Calculated properties

Compound, Space group, Case, Method, Remark, Highest zone-center phonon frequency [cm-1], measured
MgBiO3, R-3, -, r2SCAN, without LO-TO splitting, 586, -
ScRuNiAl, F-43m, -, r2SCAN, without LO-TO splitting, 311, -
FrK4Br5, Immm, +3.6% [010] uniaxial strain, r2SCAN, without LO-TO splitting, 143, -
NaGaS2, I-42d, cell parameters taken from AgGaS2, PBEsol, without LO-TO splitting, 390, -
Ir3PtSn8, Pm-3m, -, HSE06, without LO-TO splitting, 182, -
Y3InS, Pm-3m, -, PBEsol, without LO-TO splitting, 436, -
TaTi3CN, Cm, -, PBEsol, without LO-TO splitting, 708, -
Cd4Zn2SeS3Te2, C2, -, HSE06, without LO-TO splitting, 284, -
ordered Rb0.5Na0.5IO3, Pm, -, HSE12s, without LO-TO splitting, 864, -
bixbyite In2O3, Ia-3, "+3% biaxial strain in the (111) plane, other dimensions held", PBEsol, without LO-TO splitting, 557, "In2O3 (Ia-3): highest zone-centre phonon = 636 cm⁻¹ (at 10 K, by Raman spectroscopy, on a single crystal)"
ordered PbHf0.5Ti0.5O3, Imm2, -, HSE06, without LO-TO splitting, 808, -
In2GaAsPSb, Cm, "[100], [010] shear strain component = +2.25%", SOGGA, without LO-TO splitting, 341, -